With GW (G₀W₀@PBE), we obtain for GeSiO4 in Cmmm a computed energy band gap of 5.57 eV.
Calculations on ordered W₀.₅Mo₀.₅O₃ in No. 99 (biaxially strained by -1% in the (001) plane) with PBEsol0 yield a computed energy band gap of 1.88 eV.
Calculations on SrPbTi₂O₆ in No. 121 (at the lattice parameters of SrCaTi₂O₆) with mBJ yield a computed energy band gap of 2.47 eV. In experiments on Pb0.5Sr0.5TiO3 (alloy), the optical gap is 3.55 eV (film).
With DFT (LDA), we obtain for Na₈InHg₃Pb₄ in No. 187 a computed energy band gap of 0.00 eV.
Calculations on GeSi₂ in No. 156 (under uniaxial strain of +2% in the [0001] direction) with HSE06@PBE yield a computed energy band gap of 1.03 eV.
With DFT-PBEsol, we obtain for In₂Al₂PBi₃ in No. 25 (at the lattice parameters of In₂Al₂PSb₃) a computed energy band gap of 0.00 eV.
Calculations on 2H-WS₂ in No. 194 with optB86b-vdW yield a computed energy band gap of 1.00 eV. As measured, WS2 (P63/mmc) has a band gap of 1.35 eV (2H).
Calculations on KLaNb₂O₆ in No. 123 (+1.8% shear, axes [001] and [100]) with DFT-PBEsol yield a computed energy band gap of 0.00 eV.
Calculations on a two-dimensional structure of Ni₂AsI with DFT (LDA) yield a computed energy band gap of 0.00 eV.
Calculations on ordered ZnS₀.₅Se₀.₅ in No. 156 with DFT-PBEsol yield a computed energy band gap of 1.47 eV.
With PW91, we obtain for Hf3Zr2N5 in Immm a computed energy band gap of 0.00 eV.
With DFT-PBE, we obtain for NbTa3O8 in C2/m (on the lattice of NbV3O8) a computed energy band gap of 0.00 eV.